cubic Ca2PtAg (Fm-3m) was studied in r²SCAN, where its volume equals 22.5 Å³/atom.
Within r²SCAN+rVV10, monoclinic YCuCdP2 (P2_1/m) is found to have a volume of 19.0 Å³/atom.
tetragonal ZnIn2SnN4 (I-4) was studied in r²SCAN, where its volume equals 14.5 Å³/atom.
cubic Na6HSe2Cl (Fm-3m) was studied in r²SCAN+rVV10, where its volume equals 21.0 Å³/atom.
trigonal BaTlPbH (P3m1) was studied in r²SCAN+rVV10, where its volume equals 27.8 Å³/atom.
triclinic Na2Li4Br3Cl3 (P1) was studied in r²SCAN, where its volume equals 24.9 Å³/atom.
rhombohedral LiMgH3 (R3c) was studied in r²SCAN, where its volume equals 9.3 Å³/atom.
Within r²SCAN+D4, trigonal TeCl2F2 (P-3) is found to have a volume of 23.9 Å³/atom.
Within GGA-PBEsol, cubic BaPdBi (P2_13) is found to have a volume of 31.1 Å³/atom.
rhombohedral ZrNF (R-3m) was studied in r²SCAN+D4, where its volume equals 11.7 Å³/atom.
trigonal Mg2Zr2Se2S3 (P-3m1) was studied in r²SCAN, where its volume equals 20.5 Å³/atom.
Within r²SCAN, LuCoC2 (Amm2) is found to have a volume of 11.3 Å³/atom.
monoclinic RaBe2Cl6 (C2) was studied in r²SCAN+rVV10, where its volume equals 23.0 Å³/atom.
Within r²SCAN, orthorhombic PbCuScS3 (Cmcm) is found to have a volume of 20.0 Å³/atom.
Within r²SCAN+rVV10, tetragonal Mg3ZrHg5 (I4mm) is found to have a volume of 20.4 Å³/atom.
orthorhombic YNiSi (Pnma) was studied in r²SCAN, where its volume equals 17.0 Å³/atom.
When TiPdGe (P-62m) is measured, the volume is 15.52 Å³/atom (293 K, diffraction). TiPdGe (P-62m) was studied in r²SCAN, where its volume equals 15.5 Å³/atom.
TlLaCd2Se4 (P-3m1) was studied in r²SCAN+rVV10, where its volume equals 30.2 Å³/atom.
Within r²SCAN, orthorhombic PtCuBe4 (F222) is found to have a volume of 9.9 Å³/atom.
Within r²SCAN+rVV10, orthorhombic Ac2NiPo6 (Amm2) is found to have a volume of 33.5 Å³/atom.
Within r²SCAN, rhombohedral KPbF3 (R3c) is found to have a volume of 19.2 Å³/atom.
Within r²SCAN+rVV10, trigonal K3(BH4)2Cl (P-3m1) is found to have a volume of 14.3 Å³/atom.
Within r²SCAN, orthorhombic Th2ZnSi3 (Imm2) is found to have a volume of 20.8 Å³/atom.
Within GGA-PBEsol, orthorhombic LuPt (Cmcm) is found to have a volume of 20.3 Å³/atom.